Computed values

[DFT (r2SCAN)] LaNiGa2 (space group Cmcm) (remark: metallic, and in good metals electrons carry most of the heat): κ_e (Wiedemann–Franz, 300 K) = 25 W m-1 K-1, B/G = 2.22, v_l = 4.37 km s⁻¹, S-wave velocity V_S = 2.32 km s⁻¹, Debye-averaged speed of sound = 2.59 km s⁻¹, Debye temperature θ_D = 288 K, κ_min = 0.70 W m-1 K-1 [measured: Debye temperature 294 K (polycrystal, calorimetric, C/T = γ + βT² fit just above Tc)]
[DFT (r2SCAN)] RbCuF4 (space group P21/c): energy offset between the first and second valence bands = 0.36 eV
[DFT (r2SCAN)] Ca3Pt4Cd8 (space group Fm-3m): lightness (L*) = 83, CIELAB red-green coordinate a* = -1, b* (CIELAB color) = 16, C* value in CIELAB color space = 16
[r²SCAN + spin-orbit coupling] AgGe2AsS6 (space group C2/c): spin-splitting energy ΔE (VB) = 0.00 meV, valence-band spin-splitting coefficient α = 0.00 eV Å, SOC-induced conduction-band spin splitting = 0.00 meV, spin-splitting coefficient α_CB = 0.00 eV Å
[DFT (r2SCAN)] Mg2Rh5GaP2 (space group P4/mbm): per-atom electron population of the occupied Rh(4d) states = 8.4, occupied Rh 4d band center relative to the Fermi level = -3.22 eV, per-atom electron population of the occupied Ga(4s) states = 1.2, occupied Ga 4s band center relative to the Fermi level = -7.52 eV, per-atom electron population of the occupied Ga(4p) states = 2.4, occupied Ga 4p band center relative to the Fermi level = -3.63 eV
[hybrid DFT (HSE06)] RbYF4 (space group Cmcm): computed minimum direct band gap = 8.32 eV, computed E_g (with SOC) = 8.32 eV
[DFT (r2SCAN)] Ba2AuGe (space group P21/m): intensity reflection coefficient at 450 nm = 37 %, intensity reflection coefficient at 550 nm = 41 %, intensity reflection coefficient at 633 nm = 40 %, intensity reflection coefficient at 650 nm = 41 %
[DFT (r2SCAN)] LiAgHfCl6 (space group P-31c): ΔE_hull = 0.0 meV/atom, cohesion energy = 3.87 eV per atom, calculated density = 3.97 g/cm3, formation energy per atom including spin-orbit coupling = -1.799 eV per atom
[r²SCAN+rVV10 shifted to the HSE06 gap] Rb3NaCe3Se8 (space group R-3m): refractive index for 589 nm light polarised normal to the c axis = 3.27, refractive index n_c at 589 nm = 2.62
[r²SCAN+rVV10 shifted to the HSE06 gap] Cs3Y2PuSe6 (space group C2/m): 589 nm index of refraction with vibration direction nearly normal to (001) = 2.16, principal refractive index at 589 nm (5° from a) = 2.27, real part of the refractive index for E ∥ b at 589 nm = 2.28
[DFT (r2SCAN)] PuRu2SiC (space group Cmcm): mean atoms-in-molecules (AIM) basin volume for Pu = 18.6 Å^3, mean atoms-in-molecules (AIM) basin volume for Ru = 16.6 Å^3, mean atoms-in-molecules (AIM) basin volume for Si = 12.9 Å^3, mean atoms-in-molecules (AIM) basin volume for C = 11.1 Å^3
[DFT (r2SCAN)] Na4Hf2Ge3O12 (space group R-3c): B/G = 1.81, v_l = 5.88 km s⁻¹, S-wave velocity V_S = 3.32 km s⁻¹, Debye-averaged speed of sound = 3.69 km s⁻¹, Debye temperature θ_D = 459 K, κ_min = 1.2 W m-1 K-1
[DFT (r2SCAN)] NbRh5Si (space group P4/mmm): principal component of the electric field gradient at the niobium site = -2.12 ×10²¹ V/m², EFG asymmetry parameter η at the Nb site = 0.00, magnitude of C_Q(Nb) = 16.4 MHz, highest zero-field quadrupole resonance frequency of the Nb nuclei = 2.73 MHz, principal component of the electric field gradient at the silicon site = 0.98 ×10²¹ V/m², EFG asymmetry parameter η at the Si site = 0.00
[hybrid DFT (HSE06)] ZnMnGa4Se8 (space group C2): computed band gap E_g = 2.6 eV
[r²SCAN+U] ZnSc2VO6 (space group P1): ΔE_hull = 45 meV/atom, calculated density = 4.58 g/cm3
[r²SCAN+U] ZnMoF6 (space group C2/m): volume = 14 A^3/atom
[DFT (r2SCAN)] SrNiPt (space group P63/mmc): optical dielectric constant (real part, 633 nm) = 3.7, optical dielectric constant (imaginary part, 633 nm) = 18
[DFT (r2SCAN)] Na2ScNpS4 (space group P2/m): per-atom electron population of the occupied Sc(3d) states = 1.5, per-atom electron population of the occupied Np(6d) states = 2.0, per-atom electron population of the occupied Np(5f) states = 4.2, occupied Np 5f band center relative to the valence band maximum = -0.84 eV, per-atom electron population of the occupied S(3p) states = 4.8, occupied S 3p band center relative to the valence band maximum = -3.67 eV
[DFT (r2SCAN)] La6MoO12 (space group R-3): pressure derivative of the band gap = -12.0 meV/GPa, computed hydrostatic deformation potential of the gap (dE_g/dlnV) = 1.57 eV, computed direct-gap volume deformation potential a_V = 1.13 eV, bulk modulus = 131 GPa
[DFT (r2SCAN)] Sc2RhIrGa4 (space group Amm2): intensity reflection coefficient at 450 nm = 47 %, intensity reflection coefficient at 550 nm = 47 %, intensity reflection coefficient at 633 nm = 57 %, intensity reflection coefficient at 650 nm = 57 %
[DFT (r2SCAN)] Cs3RbZn2F9 (space group P-3m1): volume = 18 A^3/atom
[DFT (r2SCAN)] BiMg2VO6 (space group Pnma): energy offset between the first and second valence bands = 0.00 eV
[DFT (r2SCAN)] VNi9In2 (space group P4/mmm): mean atoms-in-molecules (AIM) basin volume for V = 9.1 Å^3, mean atoms-in-molecules (AIM) basin volume for Ni = 11.9 Å^3, mean atoms-in-molecules (AIM) basin volume for In = 14.0 Å^3
[DFT (r2SCAN)] Hf8MoPt2 (space group C2/m): nearest-neighbour bond length d(Hf–Pt) = 2.60 angstrom, nearest-neighbour bond length d(Hf–Mo) = 2.64 angstrom